Experiment gives unstrained MnCoSi (Pnma) an ordered moment of 2.2 μB (for Mn, roughly, in the non-collinear state).
Task: estimate the AM05+SOC result for orthorhombic MnCoSi (Pnma) (+2% biaxial strain in the (001) plane).
Answer: density of states within about 0.4 eV of the Fermi level 0.707 states/eV per atom, largest spin moment on one atom 2.827 μB and largest orbital moment on one atom, in size 0.030 μB

Q: What does GGA-PBEsol give for W2Mo4AlGa (#2) (Pmmm configuration)?
A: The density of states within about 0.4 eV of the Fermi level is 0.433 states/eV per atom.

Q: What does r²SCAN give for PdNi7Si8 (Cm)?
A: The density of states within about 0.4 eV of the Fermi level is 0.273 states/eV per atom.

Q: What does r²SCAN give for Fe4Pd4Pt5 (#87) (in the unit cell of Fe4Pd4Ni5)?
A: The density of states within about 0.4 eV of the Fermi level is 0.619 states/eV per atom, the spin polarisation near the Fermi level is -33.19 % and the largest spin moment on one atom is 3.110 μB.